DFT results

Calculations on Ge₁₁Si in P3m1 with MACE-MPA-0 (machine-learned potential) yield a C44 of 38.17 GPa, a ν_VRH of 0.258, a calculated Vickers hardness (empirical relation) of 6.518 GPa, a longitudinal wave speed cL in a polycrystal of 5.165 km s⁻¹, a transverse elastic wave velocity in the polycrystal of 2.951 km s⁻¹ and a Debye temperature from elastic wave velocities of 342.9 K.
Calculations on Pb2ZrTiO6 in P4mm (-3% uniaxial strain along [110], other dimensions held) with revPBE yield a calculated band gap of 1.57 eV.
With SevenNet-0 (machine-learned potential), we obtain for CrKAs₂O₇ in C2 (biaxially strained by -1.5% in the (001) plane) (remark: doubtful: the cells may differ in a second way, such as a distortion that only some of them made, so their differences needn't come from the stated change) a cell volume per atom of 18.8 Å³/atom.
With WC, we obtain for Ga₃SbN₄ in Cm (remark: doubtful: the gap is so narrow that the bands may be inverted) an electron band mass of 0.34 m_0.
With GFN1-xTB (tight binding), we obtain for Sn₄Ge₉Si₃ in Cm ((100) plane strained biaxially by -3%, remaining dimensions unchanged) a strain-induced change in total energy of 23.76 meV atom⁻¹ and a mean biaxial stress (tension positive) of -5.248 GPa.
Calculations on zirconium chloride in P2/c (pressurized to 8 GPa) with HSE06@PBE yield a calculated band gap of 4.40 eV.
With PBEsol, we obtain for V₄SrCs₂O₁₂ in P4/mmm ([001] axis strained uniaxially by -1.5%) a cell volume per atom of 18.2 Å³/atom. In the lab, unstrained V4SrCs2O12 (P4/mmm) shows a volume of 18.41 Å³/atom (diffraction).
With PBE, we obtain for Co₁₆V₆Ge₇ in Fm3̄m a magnetic moment of 0.00 μB/atom.
Calculations on CoNi2Pd in P3m1 with PBEsol yield a cell volume per atom of 11.7 Å³/atom.
With PBE, we obtain for Ni₂Pt₂GeSi₃ in Pm (biaxially strained by -0.8% in the (100) plane) a cell volume per atom of 14.1 Å³/atom.
With PET-OMAD-S (machine-learned potential), we obtain for AlGa₂N₃ in P6₃mc a heat of formation of -0.90 eV per atom.
Calculations on Ge₁₅C in Amm2 with SevenNet-0 (machine-learned potential) (remark: without LO-TO splitting) yield an ω_max(Γ) of 521 1/cm.